Compound & Space group & Case & measured & Theory & Remark & Result \\
\hline
S1 Te1 & P6$_3$/mmc, #194 & - & - & TM & - & average volume per atom 21.8 Å^3/atom \\
intermetallic Ca$_3$Ga$_4$Sn$_2$ & C2/m, #12 & - & - & PBEsol & - & average Sn-site bond length (3 nearest neighbors) 2.687 Å \\
magnesium mercury platinum silicide (MgHgPt$_3$Si) & R3m, #160 & - & - & HSE06 & - & formation energy per atom -0.69 eV atom⁻¹ \\
barium iron tantalum oxide (Ba$_3$FeTa$_2$O$_9$) & P$\bar{3}$m1, #164 & -1.5% (0001) biaxial strain & - & r2SCAN & - & lattice strain Δd/d$_0$ of the (0001) planes 0.947 % \\
C$_8$H$_{26}$Al$_2$N$_4$ & P$\bar{1}$, #2 & +2% (001) biaxial strain & - & r2SCAN+D3(BJ) & - & calculated energy gap 4.11 eV \\
sodium lithium molybdenum oxide (Na$_2$Li$_2$MoO$_4$) & C2/m, #12 & - & - & PBEsol & - & average volume per atom 11.4 Å^3/atom \\
NiAl2 & C2/m & -0.75% biaxial strain in the (100) plane & - & PBEsol & - & average volume per atom 13.2 Å^3/atom \\
VPtSe3Te & Cm & +1% biaxial strain in the (100) plane & - & rev-vdW-DF2 & - & magnetization M 0.15 Bohr magnetons per atom \\
As1 C1 Mo3 & Cmcm, #63 & - & - & LDA & doubtful: it includes the strain energy of another functional's geometry & formation energy per atom -0.14 eV atom⁻¹ \\
intermetallic MoPt$_3$ & Pmmm, #47 & - & - & vdW-DF & - & density of electronic states g(E) within roughly 0.2 eV on either side of the Fermi level 0.810 states/eV per atom; mean carrier speed at the Fermi energy 4.744 10⁵ m/s; total-energy difference E − E_Pmmn 20.22 meV/atom \\
bismuth selenide (Bi$_3$Se$_4$) & R$\bar{3}$m, #166 & at 1 gigapascals & Bi3Se4 (R-3m) at ambient pressure: volume = 29.67 Å³/atom (diffraction) & GFN1-xTB (tight binding) & doubtful: it relaxed to a cell whose proportions differ from the given one's by over 8% & average volume per atom 25.4 Å^3/atom \\
intermetallic Pd$_8$Ni$_3$Pt & P1, #1 & under uniaxial strain of -0.8% in the [100] direction & - & PBEsol & - & d$_{max}$ from Pt to its first coordination shell 2.871 Å; avg. transverse strain ε$_T$ 0.321 % \\
intermetallic Ag$_9$Cu & Pmmm, #47 & - & - & EAM (force field) & doubtful: it relaxed to a cell whose proportions differ from the given one's by over 8% & lowest optical-branch frequency at the BZ center (negative for an imaginary mode) 27.99 cm^-1 \\
zirconium silver fluoride (ZrAgF$_6$) & Fm$\bar{3}$m, #225 & - & - & r2SCAN & - & average volume per atom 18.6 Å^3/atom \\
SO$_2$ (sulfur(IV) oxide) & Aea2, #41 & - & - & MGGAC & - & conduction-band effective mass 2.37 m0 \\
ZrHfCu & P4/nmm & - & - & LAK & - & density of electronic states g(E) within roughly 0.2 eV on either side of the Fermi level 0.494 states/eV per atom \\
Ba2 Bi1 Li2 Sb1 & P$\bar{6}$m2, #187 & - & - & PBEsol & - & average volume per atom 31.4 Å^3/atom \\
intermetallic MnRuZn$_4$ & Immm, #71 & - & - & HSE12 & not the ground state & calculated energy gap 0.00 eV \\
zirconium tantalum carbide (Zr$_3$TaC$_2$) & P$\bar{3}$m1, #164 & - & - & r2SCAN & - & formation energy per atom -0.70 eV atom⁻¹ \\
BeCu2PbTe4 & I-4 & - & - & HSE06 & - & calculated energy gap 0.00 eV \\
intermetallic Ti$_5$Ga & Cmmm, #65 & constrained to the Ti$_5$Sn lattice & - & MACE-MPA-0 (machine-learned potential) & - & modulus of rigidity (Hill average) 30.12 GPa; VRH-averaged elastic modulus E 81.21 GPa; Poisson's ratio (Voigt–Reuss–Hill average) 0.348; polycrystalline longitudinal sound velocity 5.187 km/s; speed of sound (shear waves, polycrystal) 2.504 km/s; Debye temperature Θ$_D$ from the average sound velocity 320.9 K \\
potassium zirconium titanium oxide (K$_2$ZrTiO$_6$) & Cm, #8 & under uniaxial strain of +1.6% in the [100] direction & - & r2SCAN & - & calculated energy gap 2.59 eV \\
intermetallic Co$_4$Pt$_3$Mn$_2$ & C2/m, #12 & - & - & HSE06 & - & calculated energy gap 0.00 eV \\
Ga5B3N7Sb & P3m1 & - & - & HISS & - & density of electronic states g(E) within roughly 0.4 eV on either side of the Fermi level 0.052 states/eV per atom \\